DFT results

At the DFT (LDA) level, the (010) facet of monoclinic Cr₂MnAg₂S₆ [C2/m, #12] (d_slab = 5.1 Å) shows a total magnetic moment per atom of 0.5 μB/atom.
At the HSE12 level, VCl2I [Cmcm] shows a total magnetic moment per atom of 0.5 μB/atom.
According to DFT-r2SCAN, rhombohedral PdMnTe₂ [R3m, #160] has a total magnetic moment per atom of 0.9 μB/atom.
According to DFT-PBEsol, the (010) facet of orthorhombic Co₅Cr [Amm2, #38] (d_slab = 3.7 Å) (remark: doubtful) has a total magnetic moment per atom of 1.1 μB/atom.
At the r²SCAN+rVV10 level, the (001) surface of ScTi5Co6 [Immm] (18.9 Å film) (remark: doubtful) shows a total magnetic moment per atom of 0.3 μB/atom.
According to DFT-PBEsol, the (10-10) facet of hexagonal CrV₂B₆ [P6/mmm, #191] (d_slab = 17.8 Å) has a total magnetic moment per atom of 0.1 μB/atom.
According to DFT-HSE06, the (110) facet of xenotime holmium(III) phosphate (d_slab = 4.9 Å) has a total magnetic moment per atom of 0.7 μB/atom.
According to optB86b-vdW, the (100) surface of CoAlGe [P4/nmm] (9.7 Å film) has a total magnetic moment per atom of 0.0 μB/atom.
At the DFT-HSE06 level, tetragonal PtFe₃ [I4/mmm, #139] (remark: doubtful: the run may have ended in a false, metastable or unconverged electronic or spin state) shows a total magnetic moment per atom of 2.4 μB/atom. In the lab, Fe0.75Pt0.25 (Pm-3m) shows a saturation moment per atom of 2.15 μB.
At the DFT (LDA) level, the (101) facet of tetragonal Co₅Si [P4/mmm, #123] (d_slab = 9.9 Å) shows a total magnetic moment per atom of 1.0 μB/atom.
According to DFT-PBEsol, the (11-20) facet of trigonal AgCo [P3m1, #156] (d_slab = 5.4 Å) has a total magnetic moment per atom of 0.9 μB/atom.
At the BLYP+SOC level, the (001) facet of tetragonal MnSi₂ (manganese disilicide) [I4/mmm, #139] (d_slab = 11.0 Å) shows a total magnetic moment per atom of 0.1 μB/atom.
At the DFT-r2SCAN level, the (11-20) facet of rhombohedral Ni₄Co₃Fe [R3m, #160] (d_slab = 3.7 Å) shows a total magnetic moment per atom of 1.5 μB/atom.
At the GAM level, the (100) facet of monoclinic CuCa₂F₈ [C2/m, #12] (d_slab = 8.9 Å) shows a total magnetic moment per atom of 0.1 μB/atom.
According to BEEF-vdW, hexagonal NiCo₅ [P-62m, #189] has a total magnetic moment per atom of 1.5 μB/atom.
According to DFT-PBEsol, orthorhombic GaCo₃Y₄ [Pmm2, #25] has a total magnetic moment per atom of 0.1 μB/atom.
At the DFT-PBEsol level, a (100)-oriented slab of Al₃Mn (with a thickness of about 9 Å) shows a total magnetic moment per atom of 0.2 μB/atom.
According to vdW-DF2, the (100) facet of tetragonal NiCaO₃ [I4/mcm, #140] (d_slab = 10.1 Å) has a total magnetic moment per atom of 0.0 μB/atom.
At the LDA+U level, a 2D sheet of monoclinic Bi₂NiF₈ [C2/m, #12] (1 ML) (remark: not the ground state) shows a total magnetic moment per atom of 0.2 μB/atom.
At the HISS level, triclinic Pd₃Co₃Fe₂ [P-1, #2] shows a total magnetic moment per atom of 1.6 μB/atom.
According to HISS, hexagonal In₂Fe₆B [P-62m, #189] has a total magnetic moment per atom of 1.8 μB/atom.
At the DFT-HSE06 level, monoclinic Cr₂Cu₂Ba₂Te₅S [Pm, #6] shows a total magnetic moment per atom of 0.5 μB/atom.
At the HISS level, Mg4Co [C2/c] shows a total magnetic moment per atom of 0.3 μB/atom.
At the DFT-PBEsol level, the (11-20) facet of hexagonal SnCuDy [P6₃mc, #186] (d_slab = 4.5 Å) shows a total magnetic moment per atom of 1.6 μB/atom.
According to DFT-PBEsol, the (110) surface of SrV3O8 [C2/m] (9.3 Å film) has a total magnetic moment per atom of 0.1 μB/atom.
According to HSE12s, a (10-11)-oriented slab of Al₂Ni₂Co (thickness: approx. 9 Å, indexing: ordered cell, substitution: Si for outermost Al) has a total magnetic moment per atom of 0.6 μB/atom.
According to DFT-PBEsol, tetragonal SnCo₈ [I4/mmm, #139] has a total magnetic moment per atom of 1.3 μB/atom.
According to DFT-r2SCAN, orthorhombic Ni₃Au₂PdCo [Imm2, #44] has a total magnetic moment per atom of 0.6 μB/atom.
At the MGGAC level, the (100) facet of tetragonal FeRuLaSi₂ [I-4m2, #119] (d_slab = 8.2 Å) shows a total magnetic moment per atom of 0.3 μB/atom.
At the DFT-PBEsol level, Zr4Fe2As3 [Amm2] shows a total magnetic moment per atom of 0.3 μB/atom.
At the DFT (LDA) level, the (001) facet of tetragonal Cr₂V [I4/mmm, #139] (d_slab = 4.3 Å) (remark: doubtful) shows a total magnetic moment per atom of 1.0 μB/atom.
According to SOGGA, hexagonal Mn₂RbCsBr₆ [P-6m2, #187] (remark: not the ground state) has a total magnetic moment per atom of 1.0 μB/atom.